Simulation summary

Within PBEsol, Nb₂ZrGeO₈ (I-42m, #121) is found to have an enthalpy of formation of -2.56 eV/atom. Within r²SCAN, Ba3ZnP2O (P4/mmm) is found to have a reciprocal of the direction-averaged inverse hole effective mass of 0.385 m₀. YCoMn (Pmma, #51) was studied in OFR2, where its mean density of states in a window of roughly ±0.2 eV centred on EF equals 1.108 states/eV per atom. Within r2SCAN0, HfO₂ (P4₂/nmc, #137) (strained +4.5% in shear between [001] and [110]) is found to have a theoretical energy band gap of 7.56 eV. Experiment gives unstrained HfO2 (phase not stated) a band gap of 5.68 eV (approximate value). Pu₂Rh₂In (P4/mbm, #127) was studied in PBEsol+D3(BJ), where its theoretical energy band gap equals 0.00 eV. CsCl-type YAs (Pm-3m, #221) was studied in HSE06, where its mean density of states in a window of roughly ±0.2 eV centred on EF equals 0.283 states/eV per atom and its avg. Fermi velocity vF equals 4.560 10⁵ m/s. Within HSE06, ZnSiS (P3m1) (on the lattice of HgSiS) is found to have a theoretical energy band gap of 0.83 eV. Within r2SCAN+D3(BJ), C₁₂H₈AgN₅O₃ (C2, #5) (under 3 GPa pressure) (remark: doubtful) is found to have a reciprocal of the direction-averaged inverse hole effective mass of 3.952 m₀. BiSbSe₃ (Cm, #8) was studied in MS1 (remark: doubtful: it includes the strain energy of another functional's geometry), where its enthalpy of formation equals -0.24 eV/atom. Within r²SCAN, Mg₂ZrCrN₄ (P2/m, #10) is found to have a mean atomic volume of 10.4 Å3/atom. FeCoGa (P3m1, #156) was studied in r²SCAN, where its theoretical energy band gap equals 0.00 eV. Hf4CoNi3Si4 (Pm) was studied in PBEsol, where its enthalpy of formation equals -0.95 eV/atom. Within PBEsol+D3(BJ), Ga3Se2S (P3m1) (+1.5% biaxial strain in the (0001) plane) is found to have a theoretical energy band gap of 0.53 eV. Within PBEsol+DMFT, NbPt₂SSe₅ (Cm, #8) is found to have a maximum long-time d-shell magnetic moment in the paramagnetic phase of 0.206 μB, a largest equal-time local magnetic moment of any d shell of 1.695 μB and a quasi-particle mass in units of the bare band mass of 1.072. Within HSE06, Mg2SbP3 (Cmc21) is found to have a theoretical energy band gap of 1.62 eV. Within MACE-MPA-0 (machine-learned potential), SrAuSe₂ (C2/m, #12) (remark: doubtful: the cells may differ in a second way, such as a distortion that only some of them made, so their differences needn't come from the stated change) is found to have a mean atomic volume of 26.9 Å3/atom. Within AM05, Ba₂Pd₄AuBi₃ (P-4m2, #115) is found to have a mean density of states in a window of roughly ±0.2 eV centred on EF of 0.479 states/eV per atom. TiZr3S4Se4 (P3m1) (-1% uniaxial strain along [1-100]) was studied in vdW-DF, where its theoretical energy band gap equals 0.21 eV. AuCuBi₂O₂S₂ (P-4m2, #115) was studied in v2-sregTM, where its effective mass of electrons equals 0.29 m₀. Within r²SCAN, RbAg₃I₆ (Cmmm, #65) (under 6 GPa pressure) is found to have a cell length a of 10.22 Å, a unit cell dimension c of 3.897 Å, a calculated density of 6.255 g/cm3, an avg. NN distance rNN of 2.801 Å, a shortest Ag–X distance (X in the first shell) of 2.706 Å and a maximum first-shell Ag–neighbour separation r_max of 2.906 Å. CaIr₂In₂ (I4/mmm, #139) (starting from the I4/mmm structure) was studied in RPA@r2SCAN (remark: doubtful: it includes the strain energy of another functional's geometry), where its energy relative to the Fmmm phase equals 0.210 meV/atom. Within PET-MAD-S 1.6 (machine-learned potential), Au6GaBi (Pmm2) (remark: doubtful: it relaxed to a cell whose proportions differ from the given one's by over 8%) is found to have a bulk modulus B0 of 94 GPa. C₁₄H₈N₂Se₃ (Pca2₁, #29) was studied in LDA, where its reciprocal of the direction-averaged inverse hole effective mass equals 3.663 m₀. Within r2SCAN+rVV10, cubic PbHfO₃ (Pm-3m, #221) is found to have a reciprocal of the direction-averaged inverse hole effective mass of 0.492 m₀. Pt₅InGe (P4/mmm, #123) ((001) plane strained biaxially by +1.5%) was studied in HSE06, where its mean atomic volume equals 16.5 Å3/atom. BaTiSe₃ (P3m1, #156) was studied in PBEsol (remark: without LO-TO splitting), where its maximum zone-center phonon frequency (no LO-TO splitting) equals 295 cm^-1. CuNiO₂ (I4₁22, #98) ((100) plane strained biaxially by +2%) was studied in PET-MAD-S 1.6 (machine-learned potential), where its strain-induced change in total energy equals 6.189 meV/atom and its mean in-plane stress σ∥ (positive = tensile) equals 4.731 GPa. Within r²SCAN, ZrPd₂NiSi₄ (Pm, #6) is found to have a shortest Zr–X distance (X in the first shell) of 2.662 Å and a maximum first-shell Zr–neighbour separation r_max of 3.255 Å. C₄H₅NO₃ (P2₁2₁2₁, #19) (under 2 GPa pressure) was studied in HSE06+D3, where its mean atomic volume equals 8.3 Å3/atom. In experiments on C4H5NO3 (P212121) at ambient pressure, the volume is 9.60 Å³/atom (295 K, diffraction). Within r2SCAN-L, MnFe2Ni5 (Cmmm) (remark: doubtful: it includes the strain energy of another functional's geometry) is found to have an enthalpy of formation of -0.05 eV/atom. Within LDA, NaSc₂SbO₆ (R3, #146) (remark: doubtful) is found to have a reciprocal of the direction-averaged inverse hole effective mass of 4.486 m₀. PbHgZn₂Te₂Se₂ (P1, #1) was studied in HSE06, where its theoretical Eg (direct) equals 1.918 eV and its reciprocal of the direction-averaged inverse hole effective mass equals 0.637 m₀.